Computed values

Q: What does r²SCAN+rVV10+SOC give for a Hg-for-In substitution in InPdZrLi (F-43m) (site fraction 1/8)?
A: The calculated widest gap near the Fermi level is 0.696 eV and the calculated gap between filled and empty levels is 0.000 eV.

Q: What does MS0 give for a N-for-O substitution (site 3 of 4) in CrLi2O4 (R-3) (site fraction 1/24)?
A: The calculated widest gap near the Fermi level is 1.414 eV and the calculated gap between filled and empty levels is 1.414 eV.

Q: What does HSE06 give for a neutral Rh monovacancy in SnRhAgS4 (Imma) (cell size N_atoms = 28) (remark: doubtful: a missing or small moment may come from starting with too little spin, or none)?
A: The calculated widest gap near the Fermi level is 1.387 eV and the calculated gap between filled and empty levels is 0.000 eV.

Task: estimate the DD-RSH-CAM result for a Ni-for-Co substitution in CoAsO4 (Pnc2) (site fraction 1/4) (remark: doubtful).
Answer: calculated widest gap near the Fermi level 2.029 eV

Experiment gives PbS (Fm-3m) a band gap of 0.41 eV (powder, diffuse reflectance).
Q: What does r²SCAN give for galena (PbS) (Fm-3m)?
A: The calculated widest gap near the Fermi level is 0.701 eV and the calculated gap between filled and empty levels is 0.701 eV.

Q: What does HSE06 give for a neutral F vacancy (site 1 of 2) in Li2SnF6 (P42/mnm) (36-atom cell)?
A: The calculated widest gap near the Fermi level is 3.725 eV, the calculated gap between filled and empty levels is 2.102 eV, the net spin moment of the cell is 1 μB and the largest spin moment on one atom is 0.417 μB.

In experiments on undoped LaAlO3 (R-3c), the band gap is 5.6 eV (single crystal, optical measurement).
Q: What does r²SCAN give for Ni substituting for Al in rhombohedral LaAlO3 (R-3c) (25% Ni)?
A: The calculated widest gap near the Fermi level is 1.449 eV and the calculated gap between filled and empty levels is 0.000 eV.

Experimentally, VLaO4 (monoclinic monazite, P21/c) has a band gap of 3.4 eV (powder, 300 K, diffuse reflectance).
Q: What does HSE06 give for VLaO4 (I4_1/a)?
A: The calculated widest gap near the Fermi level is 4.686 eV and the calculated gap between filled and empty levels is 4.686 eV.